DFT results

According to rSCAN, the barium strontium titanium oxide BaSrTi$_2$O$_6$ (space group #225) has an electron band mass of 0.62 m_e.
According to DFT (PBEsol), ZnAl2O4 spinel (space group Fd-3m) (+1.2% biaxial strain in the (001) plane) has an electron band mass of 0.34 m_e.
According to PET-OMAD-S (machine-learned potential), ordered Zr$_{0.5}$Hf$_{0.5}$Se$_2$ (space group #65) has a heat of formation of -1.19 eV per atom.
According to DFT (PBE), GaInPAs (space group #8) (-2.25% biaxial strain in the (001) plane) has a strain energy per atom of 9.174 meV/atom and a mean in-plane stress (negative in compression) of -2.626 GPa.
According to DFT-LDA, an atomically thin sheet of TiCoO$_2$Br$_2$ (+1% uniaxial strain in its plane, at right angles to a shortest lattice vector) has a near-Fermi-level density of states (DOS, window half-width ≈ 0.2 eV) of 0.611 states/eV per atom, a spin polarisation near the Fermi level of -87.00 % and a maximum site-projected spin moment of 2.386 μ_B.
When unstrained TiO2 (anatase, I41/amd) is measured, the electron mass is 1 m_e (smallest effective mass, slightly oxygen-deficient). At the PBEsol+U level, the titanium oxide TiO$_2$ (space group #62) (+0.75% shear strain between [100] and [010]) (remark: doubtful: the result may have an error that comes from the set-up or the analysis) shows an electron band mass of 2.41 m_e.
According to optB86b-vdW, InGaAsSb (space group P3m1) (on the lattice of InGaPSb) has a near-Fermi-level density of states (DOS, window half-width ≈ 0.2 eV) of 0.067 states/eV per atom.
According to DFT (PBEsol), Li$_3$LaBi$_2$ intermetallic (space group #164) (+1% biaxial strain in the (0001) plane) has a strain energy per atom of 1.096 meV/atom and a mean in-plane stress (negative in compression) of 0.865 GPa.
At the PET-OMat-S (machine-learned potential) level, GaAlNP (space group Pm) (+4.5% shear strain between [010] and [100]) shows a strain energy per atom of 5.220 meV/atom and a shear stress component of 2.302 GPa.
At the RPBE level, the gold zinc tin sulfide Au$_2$ZnSnS$_4$ (space group #82) (remark: doubtful: it includes the strain energy of another functional's geometry) shows a heat of formation of -0.18 eV per atom.
At the PBE0 level, the lithium manganese cobalt oxide Li$_7$Mn$_4$CoO$_{12}$ (space group #5) (remark: not the ground state) shows a maximum site-projected spin moment of 3.696 μ_B.
According to MACE-MPA-0 (machine-learned potential), an atomically thin sheet of tin bismuth scandium telluride SnBiScTe$_4$ has a heat of formation of -0.60 eV per atom.
According to PET-OMat-S (machine-learned potential), the calcium magnesium fluoride CaMgF$_4$ (space group #123) (-2% biaxial strain in the (100) plane) has a cell volume per atom of 11.9 Å³/atom.
At the PBE+D3(BJ) level, La2GaAlO6 (space group P4/mbm) shows an electron band mass of 0.60 m_e.
At the DFT (r2SCAN) level, TiSi5C6 (space group P3m1) shows a heat of formation of -0.31 eV per atom.
According to SevenNet-l3i5 (machine-learned potential), the lanthanum cobalt nickel selenide La$_2$CoNiSe$_6$ (space group #148) has a cell volume per atom of 21.5 Å³/atom.
According to DFT (PBEsol), ordered Hf$_{0.5}$Zr$_{0.5}$O$_2$ (space group #115) (+1.6% biaxial strain in the (110) plane) has a strain perpendicular to the (110) plane of -0.661 %.
In the lab, unstrained Ti2MgO5 (Cmcm) shows a volume of 11.37 Å³/atom (diffraction). At the DFT (r2SCAN) level, karrooite (Ti$_2$MgO$_5$) (+1% biaxial strain in the (100) plane) shows a cell volume per atom of 11.5 Å³/atom.
According to DFT-LDA, an atomically thin sheet of zirconium tin selenide ZrSnSe$_4$ has a vacuum work function of 5.97 eV.
At the SCAN level, ordered Ge$_{0.25}$Si$_{0.75}$O$_2$ (space group #5) shows an electron band mass of 0.59 m_e.
According to DFT (PBE), ordered Sn$_{0.125}$Ge$_{0.875}$ (space group #215) has a heat of formation of 0.03 eV per atom.
According to AM05, Pb2SSe (space group Pmm2) has a cell volume per atom of 27.8 Å³/atom.
At the WC level, the potassium lithium lutetium chloride K$_2$LiLuCl$_6$ (space group #166) shows an electron band mass of 0.82 m_e.
According to PET-OMat-S (machine-learned potential), AlGaAsSb (space group #160) (-1% biaxial strain in the (0001) plane) has a strain energy per atom of 1.922 meV/atom and a mean in-plane stress (negative in compression) of -1.156 GPa.